DFT results

According to DFT (PBEsol), PbFCl-type CaFCl (at 10 GPa) (remark: without LO-TO splitting) has an ω_max(Γ) of 393 1/cm.
At the SevenNet-0 (machine-learned potential) level, Cs2LuTa2O8 (space group No. 123) (remark: without LO-TO splitting) shows an ω_max(Γ) of 851 1/cm.
At the DFT (PBEsol) level, tin(II) fluoride (SnF2) (space group No. 225) (remark: without LO-TO splitting) shows an ω_max(Γ) of 228 1/cm.
At the MACE-MPA-0 (machine-learned potential) level, rhenium trioxide (ReO3) (space group No. 182) (+3% biaxial strain in the (0001) plane) (remark: without LO-TO splitting) shows an ω_max(Γ) of 801 1/cm.
According to MACE-MPA-0 (machine-learned potential), InAlO3 (space group C2/m) (remark: without LO-TO splitting) has an ω_max(Γ) of 741 1/cm.
According to SevenNet-0 (machine-learned potential), Sc2InAlO6 (space group R3) (remark: without LO-TO splitting) has an ω_max(Γ) of 629 1/cm.
At the SevenNet-l3i5 (machine-learned potential) level, ordered AlP0.5As0.25Sb0.25 (space group No. 25) (+2% uniaxial strain along [010], other dimensions held) (remark: without LO-TO splitting) shows an ω_max(Γ) of 367 1/cm.
According to PET-OMat-S (machine-learned potential), Cr3Nb2WN6 (space group No. 65) (remark: without LO-TO splitting) has an ω_max(Γ) of 602 1/cm.
According to PET-MAD-S 1.6 (machine-learned potential), Pd2GeBi (space group No. 8) (remark: without LO-TO splitting) has an ω_max(Γ) of 194 1/cm.
At the SevenNet-0 (machine-learned potential) level, Te2MoO9 (space group No. 65) (remark: without LO-TO splitting) shows an ω_max(Γ) of 850 1/cm.
Experiment gives unstrained ZnO (P63mc) a highest zone-centre phonon of 551.7 cm⁻¹ (single crystal, 10 K, inelastic neutron scattering). According to Tersoff (force field), zincite (zinc(II) oxide) (-2% uniaxial strain along [1-100]) (remark: without LO-TO splitting) has an ω_max(Γ) of 722 1/cm.
When Cu3N (cubic anti-ReO3, Pm-3m) is measured, the highest zone-centre phonon is 629.1 cm⁻¹ (film, FTIR reflectivity and transmissivity). At the PET-MAD-S 1.6 (machine-learned potential) level, cubic cuprous nitride (-3.6% uniaxial strain along [001], other dimensions held) (remark: without LO-TO splitting) shows an ω_max(Γ) of 834 1/cm.
At the DFT (PBE) level, Ba2HfO4 (space group No. 139) (remark: without LO-TO splitting) shows an ω_max(Γ) of 523 1/cm.
At the DFT (PBE) level, ordered Sn0.5Ge0.25Si0.25O2 (space group No. 35) (remark: without LO-TO splitting) shows an ω_max(Γ) of 783 1/cm.
At the DFT (PBEsol) level, SnZnSSe (space group R3m) (remark: without LO-TO splitting) shows an ω_max(Γ) of 295 1/cm.
According to PET-OMat-S (machine-learned potential), marcasite-type RuSb2 (space group Pnnm) (-1.5% biaxial strain in the (100) plane) (remark: without LO-TO splitting) has an ω_max(Γ) of 240 1/cm.
In the lab, CdTe (F-43m) shows a highest zone-centre phonon of 141 cm⁻¹ (Raman scattering). According to DFT (PBE), zincblende cadmium telluride (space group No. 216) (remark: without LO-TO splitting) has an ω_max(Γ) of 132 1/cm.
As measured, AgCl (Fm-3m) has a highest zone-centre phonon of 119 cm⁻¹ (25 K, far-infrared reflection). According to DFT (LDA), rocksalt silver(I) chloride (remark: without LO-TO splitting) has an ω_max(Γ) of 132 1/cm.
At the DFT (PBE) level, TaAl (space group No. 123) (+1% uniaxial strain along [001]) (remark: without LO-TO splitting) shows an ω_max(Γ) of 285 1/cm.
In experiments on unstrained GaN (P63mc), the highest zone-centre phonon is 692 cm⁻¹ (300 K, inelastic x-ray scattering). At the GFN1-xTB (tight binding) level, alpha-gallium(III) nitride (+3% biaxial strain in the (11-20) plane, other dimensions held) (remark: without LO-TO splitting) shows an ω_max(Γ) of 417 1/cm.
At the PET-MAD-S 1.6 (machine-learned potential) level, CdZn6Se3Te4 (space group No. 160) (remark: without LO-TO splitting) shows an ω_max(Γ) of 229 1/cm.
According to DFT (r2SCAN), trititanium aluminide (Ti3Al) (space group No. 194) (remark: without LO-TO splitting) has an ω_max(Γ) of 318 1/cm.
According to DFT (PBEsol), anti-Ruddlesden-Popper Ca4Sb2O (space group No. 139) (-2% biaxial strain in the (001) plane) (remark: without LO-TO splitting) has an ω_max(Γ) of 393 1/cm.
According to MACE-MPA-0 (machine-learned potential), In2AlAs3 (space group No. 119) (-3% uniaxial strain along [110], other dimensions held) (remark: without LO-TO splitting) has an ω_max(Γ) of 335 1/cm.
In the lab, unstrained InAs (zinc blende, F-43m) shows a highest zone-centre phonon of 218.7 cm⁻¹ (300 K, micro-Raman backscattering). At the SevenNet-l3i5 (machine-learned potential) level, zincblende indium(III) arsenide (+2.25% biaxial strain in the (110) plane) (remark: without LO-TO splitting) shows an ω_max(Γ) of 196 1/cm.
According to DFT (PBE), Sn7C (space group No. 215) (-4.5% biaxial strain in the (001) plane) (remark: without LO-TO splitting) has an ω_max(Γ) of 435 1/cm.
According to DFT (PBE), hcp Au (space group P63/mmc) (+3.6% shear strain between [1-100] and [0001]) (remark: without LO-TO splitting) has an ω_max(Γ) of 131 1/cm.
According to revPBE, MnPdAgIn (space group F-43m) (remark: without LO-TO splitting) has an ω_max(Γ) of 166 1/cm.
At the DFT (r2SCAN) level, GaAl5P6 (space group No. 25) (on the lattice of GaAl5As6) (remark: without LO-TO splitting) shows an ω_max(Γ) of 413 1/cm.
According to PBE+D3(BJ), AlBN2 (space group No. 187) (remark: without LO-TO splitting) has an ω_max(Γ) of 1232 1/cm.
At the MACE-MPA-0 (machine-learned potential) level, lutetium tantalate (LuTaO4) (space group No. 119) (remark: without LO-TO splitting) shows an ω_max(Γ) of 670 1/cm.
According to MACE-MPA-0 (machine-learned potential), ordered Ge0.75Si0.25 (space group No. 156) (+2.4% biaxial strain in the (0001) plane, other dimensions held) (remark: without LO-TO splitting) has an ω_max(Γ) of 311 1/cm.